Formula, Space group, System, Method, Remark, Result, lab value
Sr2TaNO3, Cmcm, -, PBEsol, -, incompressibility 138 GPa, -
B20 MnGe, -, -, HSE06, -, density of electronic states g(E) within roughly 0.2 eV on either side of the Fermi level 0.372 states/eV per atom; spin polarization near the Fermi level -14.40 %; maximum atom-resolved spin moment 4.106 μB, "ordered moment = 1.81 μB (B20, for Mn, neutron powder diffraction)"
trigonal Rb2Sn2PSb, "P3m1, no. 156", -, MS2, -, formation energy -0.32 eV/atom, -
tetragonal RuCo2Al3, "P4/mmm, no. 123", -, r²SCAN+rVV10+SOC, -, density of electronic states g(E) within roughly 0.2 eV on either side of the Fermi level 0.328 states/eV per atom, -
InGa5AlSb7, R3m, -, PET-OMat-S+D3(BJ) (machine-learned potential), -, volume 29.7 Å³ per atom, -
tetragonal YSi2TaS8, "I-4m2, no. 119", -, PBEsol, -, formation energy -0.93 eV/atom, -
tetragonal AgGa5Te8, "P-42m, no. 111", -, PBEsol, -, formation energy -0.26 eV/atom, -
Rb5NaSOTe, P4mm, -, LDA, -, volume 38.6 Å³ per atom, -
rocksalt BaO, -, -, MGGAC, -, calculated Eg (direct) 2.479 eV, "smallest direct gap = 3.98 eV (NaCl type, single crystal, 2 K, direct gap at X point)"
tetragonal Pd5SbGe, "P4/mmm, no. 123", -, r2SCAN, -, theoretical density 10.62 g cm⁻³; average nearest-neighbor distance 2.598 Å; a 4.021 Å; c-axis length 7.029 Å; mean bond length between the Sb site and its 12 nearest neighbours 2.852 Å, -
tetragonal RhPd, "P4/mmm, no. 123", on the lattice of RhNi, HSE06, -, calculated Eg 0.00 eV, -
tetragonal Sc2MoSi5, "I4mm, no. 107", -, AM05, doubtful: it includes the strain energy of another functional's geometry, formation energy -0.38 eV/atom, -
tetragonal CuAuCdSiTe4, "I-4, no. 82", -, r2SCAN, -, me* 0.05 mₑ, -
rhombohedral K3AuC4N4, "R3c, no. 161", -, PET-OMat-S (machine-learned potential), -, second-order elastic constant C44 3.39 GPa; Hill-averaged Poisson ratio 0.436; longitudinal sound velocity vl (polycrystalline) 2.844 km/s; vt (polycrystal) 0.956 km/s; Debye temperature ΘD from the average sound velocity 117.7 K, -
Ga8PAs3Sb4, R3m, -, PBEsol, without LO-TO splitting, maximum zone-center phonon frequency (no LO-TO splitting) 342 1/cm, -
tetragonal SrNiGe3, "I4mm, no. 107", -, LDA, -, volume 18.0 Å³ per atom, -